Calculated properties

InAl3BP5 [R3m, no. 160] was studied in PET-OMat-S (machine-learned potential), where its cell volume per atom equals 20 Å³ per atom. Within HSE06 hybrid DFT, Si2GeC [Cm] is found to have a cell volume per atom of 15 Å³ per atom. the Ta-Rh-Co-Zn compound TaRhCoZn [I-4m2, no. 119] (at a pressure of 20 GPa) was studied in DFT (PBEsol), where its cell volume per atom equals 12 Å³ per atom. CdMg4S2Te3 [Cm, no. 8] was studied in r²SCAN+rVV10, where its cell volume per atom equals 29 Å³ per atom. the Mg-Zr-Ir-Tl compound MgZrIrTl [F-43m, no. 216] was studied in r2SCAN meta-GGA, where its cell volume per atom equals 18 Å³ per atom. the In-Cu-Sn compound InCu5Sn2 [Amm2, no. 38] was studied in DFT (PBEsol), where its cell volume per atom equals 16 Å³ per atom. YCu2P2 [P-3m1] was studied in PET-MAD-S 1.6 (machine-learned potential), where its cell volume per atom equals 17 Å³ per atom. In experiments on TiCl4 (P21/c), the volume is 29.62 Å³/atom (150 K, diffraction). TiCl4 (titanic chloride) [I-42m, no. 121] was studied in DFT-LDA, where its cell volume per atom equals 25 Å³ per atom. the Ti-Cu-Ga compound Ti4CuGa [I422, no. 97] was studied in DFT (PBEsol), where its cell volume per atom equals 16 Å³ per atom. sodium lanthanum cesium telluride (NaLa2CsTe4) [P2/m, no. 10] was studied in DFT (PBEsol), where its cell volume per atom equals 39 Å³ per atom. V5Fe [Cmmm] was studied in r2SCAN meta-GGA, where its cell volume per atom equals 13 Å³ per atom. Within vdW-DF-cx, cesium lithium cadmium oxide (CsLiCdO2) [P3m1, no. 156] is found to have a cell volume per atom of 17 Å³ per atom. BaPd2Si [R-3m] was studied in BEEF-vdW, where its cell volume per atom equals 23 Å³ per atom. Within optB86b-vdW, WRu2In [P4/mmm] is found to have a cell volume per atom of 16 Å³ per atom. Within DFT (PBEsol), silver thallium bismuth oxide (Ag3Tl2BiO6) [C2/m, no. 12] (-0.8% isotropic strain within the (100) plane) is found to have a cell volume per atom of 17 Å³ per atom. Within r2SCAN meta-GGA, Ga2AlN3 [C2221] is found to have a cell volume per atom of 11 Å³ per atom. the Co-Hf-Ga compound Co2HfGa [P4/mmm, no. 123] was studied in r2SCAN meta-GGA, where its cell volume per atom equals 13 Å³ per atom. Within PET-OMAD-S (machine-learned potential), In2Al2AsSb3 [P-4m2] is found to have a cell volume per atom of 30 Å³ per atom. MgCdSn2P2As2 [P1, no. 1] was studied in revPBE0, where its cell volume per atom equals 27 Å³ per atom. Within r²SCAN+rVV10, VSTe [P-6m2, no. 187] is found to have a cell volume per atom of 22 Å³ per atom. Within r2SCAN meta-GGA, lithium indium gallium sulfide (Li2InGaS4) [I-4, no. 82] (at a pressure of 8 GPa) is found to have a cell volume per atom of 19 Å³ per atom. Al2B3N5 [R3m] (-1.5% biaxial strain in the (0001) plane) was studied in DFT-LDA, where its cell volume per atom equals 7 Å³ per atom. rubidium thallium iodide (Rb2TlI3) [Immm, no. 71] (+0.75% isotropic strain within the (001) plane) was studied in DFT (PBEsol), where its cell volume per atom equals 46 Å³ per atom. niobium vanadium oxide (NbV3O10) [P1, no. 1] was studied in DFT (PBEsol), where its cell volume per atom equals 19 Å³ per atom. Within DFT-LDA, barium lutetium oxide (Ba3Lu2O6) [I4/mmm, no. 139] is found to have a cell volume per atom of 17 Å³ per atom. In the lab, unstrained Bi2Se3 (R-3m) shows a volume of 28.38 Å³/atom (diffraction). rhombohedral bismuth triselenide [R-3m, no. 166] (+2.4% axial strain in the [11-20] direction) was studied in rVV10, where its cell volume per atom equals 30 Å³ per atom. K2HSI [P21/m, no. 11] was studied in TM, where its cell volume per atom equals 30 Å³ per atom. NaAgTe [P63/mmc] was studied in r2SCAN meta-GGA, where its cell volume per atom equals 26 Å³ per atom. Ga3AlP2Sb2 [R3m, no. 160] was studied in SG4, where its cell volume per atom equals 24 Å³ per atom. Within DFT (PBEsol), the Y-Al compound YAl [Cmcm, no. 63] is found to have a cell volume per atom of 24 Å³ per atom. InGa3P2Sb2 [P-4m2, no. 115] (-2% isotropic strain within the (001) plane) was studied in DFT (PBEsol), where its cell volume per atom equals 25 Å³ per atom. Within r²SCAN+D3(BJ), Sn3Se4Te2 [P-3m1, no. 164] (+1.6% axial strain in the [11-20] direction) is found to have a cell volume per atom of 28 Å³ per atom.